Computed values

formula & space group & theory & result & experimental value \\
\hline
GaK₂O₄V & Pbca & r2SCAN+U & calculated Eg^dir 1.15 eV & - \\
SrSb2Te8Se2 & C2221 & HSE06 & calculated Eg^dir 1.10 eV; calculated band gap with SOC 0.68 eV & - \\
Cs2BaGeCl6 & P21/c & r2SCAN+rVV10 & calculated Eg^dir 4.04 eV & - \\
Cu₂NiO₄Zn & C2/m & r2SCAN+U & calculated Eg^dir 1.33 eV & - \\
Cs₂GaTe₄Tl & C2/c & HSE06 & calculated Eg^dir 1.41 eV; calculated band gap with SOC 1.23 eV & - \\
BaSnGeSbAs & R3m & HSE06 & calculated Eg^dir 0.44 eV; ρ 5.86 g/cc; energy above the lowest-energy combination of other phases 100 meV per atom & - \\
Ag₂Br₆Cd₄I₁₈Mg₇ & P312 & HSE06 & calculated Eg^dir 3.58 eV & - \\
Be2Mn2Al3Ir5Se16 & P2/m & HSE06 & calculated Eg^dir 1.67 eV & - \\
Ca₄GeTe₅ & R3̄m & r2SCANh & calculated Eg^dir 2.34 eV; calculated band gap with SOC 2.11 eV; ρ 4.60 g/cc; energy above the lowest-energy combination of other phases 49 meV per atom & - \\
thortveitite-type indium disilicate & - & HSE06 & calculated Eg^dir 4.82 eV; ρ 5.01 g/cc; energy above the lowest-energy combination of other phases -12 meV per atom & density 5112 kg/m³ \\
O₄Pb₃Zn & P2₁3 & HSE06 & calculated Eg^dir 3.05 eV; calculated band gap with SOC 2.96 eV; ρ 7.07 g/cc; energy above the lowest-energy combination of other phases 109 meV per atom & - \\
CdCs₂GeTe₄ & C2/c & HSE06 & calculated Eg^dir 1.31 eV; calculated band gap with SOC 1.18 eV & - \\
lithium magnesium orthosilicate & I4̄ & HSE06 & calculated Eg^dir 7.33 eV & - \\
CsHg₂Mo₂NbSe₄Te₂ & Cm & HSE06 & calculated Eg^dir 1.09 eV & - \\
AlAs₂Cs₂IZn & I4̄m2 & HSE06 & calculated Eg^dir 1.01 eV & - \\
silicon phosphide & C2/m & HSE06 & calculated Eg^dir 0.87 eV; ρ 2.17 g/cc; energy above the lowest-energy combination of other phases 48 meV per atom & SiP (Cmc21): band gap 1.71 eV, density 2.4 g/cm³ (powder) \\